Simulation summary

formula	symmetry	system	theory	remark	result	lab value
Tl2PtBr5Cl	I4mm, No. 107	-	r²SCAN	-	ΔEf -0.9 eV/atom	-
PF3	Ama2	at 1.5 GPa	HSE06+D3(BJ)	-	lowest ω_opt(Γ) (< 0 if imaginary) 55.59 cm-1	-
MoFe2AlN	P4/mmm, No. 123	-	r²SCAN	-	volume 12 A^3/atom	-
KBaYWO6	F-43m, No. 216	-	GGA-PBEsol	-	volume 14 A^3/atom	-
TaPt2S5Te	Cm, No. 8	-	BEEF-vdW	-	ΔEf -0.5 eV/atom	-
GaTeH	P-1	-	r2SCAN+rVV10	-	ΔEf -0.3 eV/atom	-
CaAgCuSi2	I-4m2, No. 119	-	r²SCAN	without LO-TO splitting	highest Γ-point phonon frequency 437 cm-1	-
AuSiAs	R3m, No. 160	-	OFR2	-	electron effective mass m* 0.17 m_e	-
Ca2Cu2PAs	P-6m2	+1.6% uniaxial strain along [1-100]	r²SCAN	-	length of lattice vector a 4.133 Å; length of lattice vector c 7.885 Å; mass per unit volume 4.503 g/cm³; mean distance to the closest neighbouring atom 2.597 Å; shortest P nearest-neighbour distance 2.365 Å; longest center-to-vertex distance in the P coordination polyhedron 2.393 Å	-
BaLaZn2Si2	P-3m1, No. 164	-	r²SCAN	-	volume 25 A^3/atom	-
PbHfO3 (lead hafnate)	R3c, No. 161	-	PET-OMAD-S (machine-learned potential)	-	bulk modulus B 121 GPa	PbHfO3 (orthorhombic perovskite, Pbam): bulk modulus = 142 GPa
NbTiMo4	P3m1, No. 156	-	GGA-PBEsol	-	isotropic shear modulus μ (Hill approximation) 82.63 GPa; Hill-averaged Young's modulus 221.7 GPa; single-crystal elastic constant C11 331.1 GPa; single-crystal elastic constant C12 175.6 GPa; single-crystal elastic constant C13 189.5 GPa; single-crystal elastic constant C33 330.5 GPa	-
HfIrBi	F-43m, No. 216	in the HfCoBi lattice	HLE16	-	computed minimum direct band gap 0.496 eV	-
Ti4GaC2As	P-6m2	-	GGA-PBEsol	-	volume 13 A^3/atom	-
Cu4Ni2Sn3Sb3	R32	+1% biaxial strain in the (11-20) plane	optB88-vdW	-	electronic density of states near the Fermi level (within about 0.4 eV) 0.414 states/eV per atom	-
ZrTi2AgN	P4/mmm	-	HSE	-	electronic density of states near the Fermi level (within about 0.2 eV) 0.458 states/eV per atom; isotropic shear modulus μ (Hill approximation) 97.76 GPa; Hill-averaged Young's modulus 247.0 GPa; single-crystal elastic constant C11 322.7 GPa; single-crystal elastic constant C12 112.3 GPa; single-crystal elastic constant C13 83.36 GPa	-
Li2AlGaI8	C2	-0.75% uniaxial strain along [001]	HSE	-	computed minimum direct band gap 3.807 eV	-
Cd4Zn2SSe5	P3m1, No. 156	-	GGA-PBEsol	-	bulk modulus B 56 GPa	-
Cd6S5Se	R3m	-	LDA	doubtful: it includes the strain energy of another functional's geometry	ΔEf -0.6 eV/atom	-
RbCuO	Cmcm, No. 63	-	HSE	-	volume 24 A^3/atom	RbCuO (I4/m): volume = 22.12 Å³/atom (diffraction)
2H delafossite InCuO2	-	-	HSE	-	computed energy band gap 1.7 eV	-
La2Ge2S	R-3m	-	r²SCAN	-	electronic density of states near the Fermi level (within about 0.2 eV) 0.334 states/eV per atom	-
Sb2Se3 (antimony triselenide)	P21/m, No. 11	-	PET-OMAD-S (machine-learned potential)	-	bulk modulus B 27 GPa	Sb2Se3 (Pnma): bulk modulus = 30 GPa (powder, pressure-volume equation of state)
Hf2CO	P4/mmm, No. 123	-	HSE	-	single-crystal elastic constant C13 90.04 GPa; single-crystal elastic constant C33 595.4 GPa; single-crystal elastic constant C44 115.1 GPa; νH 0.247; vL (polycrystal) 5.825 km/s; shear sound speed (polycrystalline) 3.377 km/s	-
Pd3CuGa2	P4/mmm, No. 123	-	HSE12s	-	lowest ω_opt(Γ) (< 0 if imaginary) 67.38 cm-1	-
Co2NiAl	P4/mmm, No. 123	uniaxially strained by -2% along [110]	r²SCAN	-	computed energy band gap 0.0 eV	-
Mg4HgO5	I4/m	-	LDA	doubtful: it includes the strain energy of another functional's geometry	ΔEf -2.4 eV/atom	-
In4AsPSb2	I-4	+1% uniaxial strain along [001]	MACE-MPA-0+D3(BJ) (machine-learned potential)	-	lowest ω_opt(Γ) (< 0 if imaginary) 41.32 cm-1	-
Cd3S2Se	P31m, No. 157	-	r2SCAN0	-	computed minimum direct band gap 2.857 eV	-
Rb2HgTe	Fm-3m, No. 225	-	PET-OMat-S+D3(BJ) (machine-learned potential)	-	ΔEf -0.8 eV/atom	-
L10 iron platinum	-	under uniaxial strain of +3% in the [100] direction, other dimensions fixed	PBEsol+DMFT	-	largest long-lived d-shell local moment in the paramagnetic state 2.753 Bohr magnetons; maximum instantaneous local moment of a d shell 2.929 Bohr magnetons	-
Sr2Mn2OS2F2	I4/mmm	-	LDA	-	net magnetic moment μ 0.0 μ_B/atom	-